DFT results

compound, symmetry, case, theory, remark, result, lab value
NiSiO3, R-3, under uniaxial strain of -2.25% in the [0001] direction, PBEsol, -, largest atomic spin magnetic moment 1.570 μ_B; strain energy E_s 4.223 meV per atom; uniaxial stress (tension positive) -6.894 GPa, -
ordered Hg0.6Zn0.4Te, I-4m2, -, PBE0, -, calculated band gap 1.22 eV, -
La3Tl3S3Te2Se, Cm, -, WC, doubtful: it includes the strain energy of another functional's geometry, enthalpy of mixing ΔH_mix from the R3m end members LaTlSSe and LaTlSTe 2.531 meV per atom, -
Ti2Pd2Cu2InAl, P-4m2, -, r2SCAN, -, formation energy -0.50 eV/atom, -
In3Ga2P2Sb3, R3m, under uniaxial strain of +0.5% in the [0001] direction, SevenNet-l3i5 (machine-learned potential), without LO-TO splitting, highest-frequency Γ mode without LO–TO splitting 312 cm⁻¹, -
Ca4MgTe5, Immm, -1% isotropic strain within the (001) plane, HSE06, -, calculated smallest valence-to-conduction band gap at the same k-point 2.610 eV, -
VRu2Zn, Fm-3m, at 10 GPa, SCAN, -, "near-Fermi-level density of states (DOS, window half-width ≈ 0.2 eV) 0.767 states/eV per atom; mean magnitude of the group velocity on the Fermi surface 3.604 10⁵ m/s", -
NiAu2Zn3, P4/mmm, -, LDA, -, calculated band gap 0.00 eV, -
SrAg2GeS4, I222, -, PBEsol, without LO-TO splitting, highest-frequency Γ mode without LO–TO splitting 384 cm⁻¹, -
BaSrMgP2, Cmc2_1, -, PBEsol, -, conduction-band effective mass 0.35 m_0, -
RuPtGa2, P4/mmm, -, r2SCAN, -, "near-Fermi-level density of states (DOS, window half-width ≈ 0.2 eV) 0.260 states/eV per atom", -
VAu, P2_1/m, -, r2SCAN+SOC, doubtful: it includes the strain energy of another functional's geometry, formation energy -0.03 eV/atom, -
Pt3Si, I4/mcm, -, PET-OMAD-S (machine-learned potential), -, V/N 14.5 A^3/atom, -
ZrNi2Sn, P6_3/mmc, -, MACE-MPA-0 (machine-learned potential), -, formation energy -0.56 eV/atom, -
BaMgAu2, R-3m, -, HSE03, -, "near-Fermi-level density of states (DOS, window half-width ≈ 0.2 eV) 0.449 states/eV per atom; mean magnitude of the group velocity on the Fermi surface 7.029 10⁵ m/s; modulus of rigidity (Hill average) 19.64 GPa; Young's modulus (Voigt–Reuss–Hill average) 51.15 GPa; single-crystal elastic constant C11 81.93 GPa; single-crystal elastic constant C12 37.73 GPa", -
BaMgPH, P6_3mc, -, DD-RSH-CAM, -, calculated smallest valence-to-conduction band gap at the same k-point 2.761 eV, -
Ta2WMo2, I4mm, -, PBEsol, -, lowest zone-centre optic mode frequency (negative when imaginary) 92.60 cm⁻¹; ρ_ph(300 K) in the ab plane 4.625 μΩ·cm; c-axis resistivity due to electron-phonon scattering at room temperature 6.291 μΩ·cm; total EPC strength λ 0.246; mean free path of electrons at room temperature 17.48 nm, -
IrRu2, I4/mmm, -, r2SCAN, -, ab-plane ρ × λ 4.166 10⁻¹⁶ Ω m²; ρλ along the c-axis 5.376 10⁻¹⁶ Ω m², -
K2AgIrCl6, P-3m1, under uniaxial strain of +0.5% in the [1-100] direction, Hartree-Fock, -, strain energy E_s 0.009 meV per atom; uniaxial stress (tension positive) 0.034 GPa, -
Mg4SbAs7, P1, -, r2SCAN, -, formation energy -0.37 eV/atom, -
Sr2CuInO3S, P4/nmm, -, HSE06, -, calculated smallest valence-to-conduction band gap at the same k-point 2.001 eV, "band gap = 2.29 eV (powder, diffuse reflectance)"
VFeP, P6_3/mmc, -, OFR2, -, formation energy -0.45 eV/atom, -
ZrMo2C, Cmmm, on the lattice of ZrTa2C, SG4, -, calculated band gap 0.00 eV, -
LaTlSTe, R3m, -, PBEsol, -, "relative permittivity ε_r (electronic contribution, averaged over directions) 8.786; long-wavelength index of refraction (isotropic average) 2.964", -